formula, symmetry, system, method, remark, result, measured
4H-Ge, -, -, G0W0 from HSE06 with spin-orbit coupling, -, signed inversion gap at the G0W0 level (negative when bands are inverted) 0.60 eV; classification margin from one-shot GW 0.60 eV; lasting inversion energy E_inv at the G_0W_0 level 0.60 eV, -
Fe6Ni3TeO15, #161, -, r2SCAN+U, -, shear modulus G 84 GPa; modulus of elasticity in tension 221 GPa, -
Co3Mn, #194, -, PBEsol, -, max. atomic moment 1.95 μB; saturation magnetization 0.03 T; Fermi-level spin polarization magnitude 52 %, "Co0.75Mn0.25 (alloy, Fm-3m): ordered moment = 0.6 μB (for Co, average moment), saturation moment per atom = 0.5 μB (magnetisation)"
GeMoO5, #129, -, r2SCAN+rVV10, -, enthalpy of formation -1.88 eV atom⁻¹, -
Ga4Si, P3m1, -, r²SCAN, -, magnetization M 0.00 μB per atom, -
MoSnHfTe6, #1, -, r2SCAN+rVV10, -, magnetization M 0.00 μB per atom, -
TiFeLaSrSiN3, #129, -, r²SCAN, -, shear modulus G 61 GPa; modulus of elasticity in tension 158 GPa, -
1T-SiTe2, -, -, r2SCAN+D4, -, density 5.58 g cm⁻³; energy relative to competing phases 131 meV per atom; total density of states (TDOS) at EF 0.49 per eV per atom, "SiTe2 (CdI2 type, P-3m1): density = 4.39 g/cm³ (pycnometry)"
LiPd7, Fm-3m, -, r²SCAN, the magnetic order is undecided, max. atomic moment 0.25 μB; saturation magnetization 0.16 T; Fermi-level spin polarization magnitude 21 %; E(lowest non-FM order) − E(FM) 2 meV per magnetic atom, -
FeLa2S4, #2, -, HSE06+D3, -, max. atomic moment 3.38 μB; saturation magnetization 0.00 T; E(lowest non-FM order) − E(FM) -7 meV per magnetic atom, -
Os4CoWSc2B2, #123, -, r²SCAN, -, max. atomic moment 1.49 μB; saturation magnetization 0.00 T; Fermi-level spin polarization magnitude 0.00 %; E(lowest non-FM order) − E(FM) -9 meV per magnetic atom, -
LiAlGeSe4, I-4, -, r²SCAN, -, ε_elec from r2SCAN 5.44, -
Cu5Ir3, #213, -, "PET-MAD, harmonic, on a structure that the potential relaxed and DFT didn't", -, "lowest Γ-point optical phonon frequency from a machine-learned potential (negative if imaginary) 79 cm⁻¹; ω_max(Γ) (MLIP, no LO-TO splitting) 247 cm⁻¹; MLIP-predicted frequency of the softest cell-doubling mode (negative for an unstable mode) 53 cm⁻¹; wavenumber of the largest imaginary mode from a machine-learned force field (written as negative, 0 if absent) 0 cm⁻¹; highest phonon frequency from a machine-learned interatomic potential 247 cm⁻¹; MLIP-predicted mean phonon wavenumber 154 cm⁻¹", -
RhFeSc2(110) slab, #225, -, r²SCAN, -, E_surf 1.63 J/m^2, -
Os2Re6Zr3Pa, #156, -, r²SCAN, -, bulk modulus 259 GPa, -
VMn3C, Pm-3m, "double counting: fixed, bands: r2scan, kelvin: 600", r2SCAN+DMFT at 600 K with a fixed double counting, -, share of the density of states projected onto magnetic ions at the poorer gap edge in dynamical mean-field theory (0 if there is no gap or a wide band sets it) 0.00 %, -
Ir2S3, #60, non-spin-polarized, r2SCAN+rVV10, -, volume 15.7 Å³/atom, -
TeO2F2(101) slab, #109, -, r²SCAN, may be polar, E_surf 0.81 J/m^2, -
NiCa2Si3(010) slab, #69, non-spin-polarized, r²SCAN, -, work function 1.93 eV, -
AlAu2Sc, #225, -, r²SCAN, -, enthalpy of formation -0.73 eV atom⁻¹, -
AlPtHfLi, #216, -, r²SCAN, -, volume 15.5 Å³/atom, -
V2Fe3O8, #2, -, r2SCAN+U, -, volume 10.4 Å³/atom, -
W5Si, #129, -, r²SCAN, -, density 17.15 g cm⁻³; energy relative to competing phases 2 meV per atom; cohesion energy 7.49 eV atom⁻¹; total density of states (TDOS) at EF 0.33 per eV per atom, -
MoSi3, #70, -, r²SCAN, -, magnetization M 0.00 μB per atom, -
Fe4Nb4TaGe4(301) slab, #87, -, r²SCAN, -, work function 4.34 eV, -
KTi2BiTe, I4mm, -, r²SCAN, -, density 5.21 g cm⁻³; energy relative to competing phases 107 meV per atom; cohesion energy 3.52 eV atom⁻¹; total density of states (TDOS) at EF 0.29 per eV per atom, -
SnWSe5, P1, -, r2SCAN+rVV10, -, enthalpy of formation -0.41 eV atom⁻¹, -
PdRuFe2P4, #11, -, r2SCAN+rVV10, -, density 7.16 g cm⁻³; energy relative to competing phases 95 meV per atom; cohesion energy 4.86 eV atom⁻¹; total density of states (TDOS) at EF 0.24 per eV per atom, -
Ir5NiCo4, #160, -, r²SCAN, the magnetic order is undecided, max. atomic moment 2.14 μB; saturation magnetization 0.00 T; Fermi-level spin polarization magnitude 0.00 %; E(lowest non-FM order) − E(FM) -6 meV per magnetic atom, -
AlAgV2, #123, -, r²SCAN, -, enthalpy of formation -0.15 eV atom⁻¹, -
Rh2SiSe5, #166, -, r2SCAN+rVV10, -, calculated band gap 0.00 eV, -
Zr2Cr3Si5, P-4m2, -, r²SCAN, -, magnetization M 0.00 μB per atom, -